Simulation summary

Crystal; Space group; System; Theory; Remark; Cell volume per atom [Å³ per atom]; experiment
cubic perovskite PbSnO3; Pm-3m; at 4 GPa, started as Pm-3m; PBEsol; -; 13; PbSnO3 (Fd-3m) at ambient pressure: volume 15.39 Å³/atom (diffraction)
ReBiO4; Cmcm; -; LDA; doubtful; 13; volume 13.20 Å³/atom (diffraction)
In2GaAlN4; Cm; +1.5% uniaxial strain along [100]; PET-OMAD-S (machine-learned potential); -; 13; -
K2NiF4-type distrontium ruthenate; -; uniaxial strain ∥ [100]: -1%; PBE; -; 14; unstrained Sr2RuO4 (I4/mmm): volume 13.64 Å³/atom (diffraction)
W3AlC2; P63/mmc; uniaxial strain ∥ [0001]: -2.4%; PBEsol; -; 12; -
sodium silicide; C2/c; (001)-plane biaxial strain: +0.8%; SevenNet-l3i5+D3(BJ) (machine-learned potential); -; 22; unstrained NaSi (C2/c): volume 24.23 Å³/atom (293 K, diffraction)
Fe2Pt3Ni3; Pmmm; -; PBEsol; -; 13; -
silicon carbide; Imm2; -; SevenNet-0 (machine-learned potential); -; 11; SiC (R3m): volume 10.33 Å³/atom (diffraction)
CoAl2; Cmmm; at p = 5 GPa; PBE; -; 12; -
ZrMoN2; P-6m2; -; PET-OMAD-S (machine-learned potential); -; 13; -
PbSi5N8; R-3m; (0001)-plane biaxial strain: -1.5%; GFN1-xTB (tight binding); -; 10; -
MgZnSe2; P3m1; -; PBEsol; -; 24; -
Ba5CoCr4O14; P-3m1; -; PBE+U; -; 15; -
V2TaMoS8; P-6m2; -; PBE+D3(BJ); -; 17; -
TaSbO5; Cmcm; at p = 4.5 GPa; PBE; -; 18; -
Bi4Te2Se; R-3m; -0.8% uniaxial strain along [1-100]; PET-OMAD-S+D3(BJ) (machine-learned potential); -; 30; -
bismuth oxytelluride; I4/mmm; -; PBE; -; 21; -
Mn3S2Te; P3m1; -; PBE; not the ground state; 25; -
Sc4Al3N7; R-3m; -; r2SCAN; -; 10; -
Mo4Se5S3; Cm; -; r2SCAN+D3(BJ); -; 20; -
Pb3LaTa3O12; R3m; -; PET-OMAD-S+D3(BJ) (machine-learned potential); -; 13; -
WNbGe2Si2; Amm2; -; PBE; -; 15; -
Sn2Ge2SeTe3; Pm; (001)-plane biaxial strain: +1%; rev-vdW-DF2; -; 30; -
Cs2PdI6; I4/mmm; -; PET-OMat-S (machine-learned potential); -; 45; -